DFT results

formula	symmetry	case	method	remark	net magnetic moment [μB/atom]	experiment
Pt2Ni3Cu	-	(001) slab, ~12 Å slab cut parallel to {101} of the tetragonal parent structure, with Ir occupying the outermost Ni sites	RPBE	-	0.3	-
trigonal Ba2MnSnO6	P-3m1, trigonal	-	PBEsol+U	-	0.3	-
Cu2Sb-type MnAlGe	-	-	r2SCAN	-	0.7	saturation moment per atom = 0.567 μB (Cu2Sb type, spontaneous moment)
orthorhombic Fe2SeTe	Pmmn, orthorhombic	-	PBE	-	0.8	-
tetragonal FeCo4	I4/mmm, tetragonal	(110) face, 3.5 Å thick film	revPBE	-	2.0	-
Co	-	(0001) slab, t ≈ 14 Å, outermost Co atoms replaced with Pd	WC	-	1.2	-
orthorhombic Fe2Ni3	Immm, orthorhombic	-	PBEsol	-	1.4	Fe0.4Ni0.6 (alloy, Fm-3m): saturation moment per atom = 1.45 μB
Cu4Mn2SiGeS8	Pm	-	rSCAN	-	0.6	-
rhombohedral MnNiTe2	R3m, rhombohedral	-	rev-vdW-DF2	-	0.8	-
alpha-GdC2	-	-	PBEsol	not the ground state	2.3	-
orthorhombic Fe2Co2PtNi	Amm2, orthorhombic	-	r2SCAN	-	1.7	-
orthorhombic Fe2CoNiB2	Fmm2, orthorhombic	(110) face, 7.1 Å thick film	PBE	-	0.9	-
BaSrCuO3	Pmmn	(100) surface, 7.4 Å film	vdW-DF2	doubtful	0.0	-
Rh	-	(111) slab, t ≈ 9 Å, outermost Rh atoms replaced with Co	revPBE	-	1.3	-
tetragonal NdAu2Si2	I4/mmm, tetragonal	(100) face, 4.3 Å thick film	PBEsol	not the ground state	0.7	-
CdNiSe2	R3m	(11-20) surface, 8.2 Å film	PBEsol	-	0.1	-
tetragonal Fe2PtNi3	P4/mmm, tetragonal	(110) face, 7.3 Å thick film	PBEsol	-	1.3	-
monoclinic Fe4Ni3	C2/m, monoclinic	(110) face, 3.9 Å thick film	PBE	-	1.9	-
CoCuAl	I4mm	(110) surface, 6.0 Å film	PBEsol	-	0.3	-
TiAu3	I4/mmm	(100) surface, 6.4 Å film	PBEsol	-	0.0	-
1T-VTe2	P-3m1	sheet, 1 layer	vdW-DF-C09	-	0.3	-
rock-salt MnO	-	-	PBE+U	not the ground state	2.5	-
rhombohedral GeCr2SiTe6	R3, rhombohedral	ultrathin sheet, 4 ML	r2SCAN+rVV10	-	0.6	-
tetragonal FeCoO2	P4/mmm, tetragonal	(110) face, 4.2 Å thick film	revPBE	not the ground state	1.7	-
orthorhombic Fe3CoPdNi	Amm2, orthorhombic	-	PBEsol	-	1.7	-
L11 NiCu	-	(11-20) face, 6.2 Å thick film	PBEsol	doubtful	0.2	-
trigonal MnSiSb2	P3m1, trigonal	(11-20) face, 4.0 Å thick film	PBEsol	-	1.2	-
monoclinic Fe2STe	P2_1/m, monoclinic	-	WC	doubtful	0.2	-
Fe3Co	Cmmm	-	r2SCAN	-	2.5	Fe0.75Co0.25 (alloy, Im-3m): saturation moment per atom = 2.45 μB (magnetization)
tetragonal CoCu2	I4/mmm, tetragonal	(001) face, 11.2 Å thick film	PBE	-	0.5	-
FeSb2	-	(001) slab, ~8 Å thick	PBE	-	0.6	-
orthorhombic NbMnP	Pnma, orthorhombic	(010) face, 7.1 Å thick film	RPBE	-	0.4	-